cubic Ni$_4$Lu$_3$YSb$_4$ (P$\bar{4}$3m, No. 215); LDA (remark: doubtful: the gap is so narrow that the bands may be inverted); directionally averaged hole effective mass (harmonic mean): 0.253 m₀
trigonal GaBNP (P3m1, No. 156), biaxially strained by +2.4% in the (0001) plane; PBEsol; C13: 39.73 GPa; C33: 405.7 GPa; C44: 82.88 GPa; strain-induced change in total energy: 16.33 meV per atom; ⟨σ$_∥$⟩ (tension positive): 9.085 GPa; Hill-averaged Poisson ratio: 0.184
alpha-quartz SiO$_2$ (P3$_1$21, No. 152); non-SCC DFTB (tight binding); atomic volume: 12 Å³/atom [experiment: volume = 12.58 Å³/atom (298 K, diffraction)]
tetragonal RbN$_3$ (P4/mmm, No. 123), biaxially strained by +3% in the (100) plane; PBEsol; calculated direct gap E$_g$,dir: 3.612 eV
GaAl3N4 (I-42m); PBEsol; bulk modulus K: 198 GPa
monoclinic AlCu$_2$Ni (P2/m, No. 10); PBE; heat of formation: -0.2 eV per atom
ZrW2 (Fd-3m); PBE; average DOS within approximately ±0.2 eV of the Fermi level: 0.463 states/eV per atom
In2PSb (P3m1); PET-OMAD-S (machine-learned potential); bulk modulus K: 50 GPa